First-principles data

crystal	space group	experimental value	theory	remark	energy of formation [eV per atom]
stishovite (SiO2)	P42/mnm, no. 136	formation enthalpy -874.4 kJ/mol, or -3.0207 eV/atom (stishovite, 298 K)	PBE+D3(BJ)	-	-2.70
Bi2O2Se	I4/mmm, no. 139	formation enthalpy -438 kJ/mol (give or take 0.035, at 298 K, from decomposition pressures)	RPBE	-	-0.83
TaSbO5	Pm, no. 6	-	PBEsol	doubtful: it includes the strain energy of another functional's geometry	-2.06
TiWO5	Pmc21	-	LDA	doubtful: it includes the strain energy of another functional's geometry	-2.64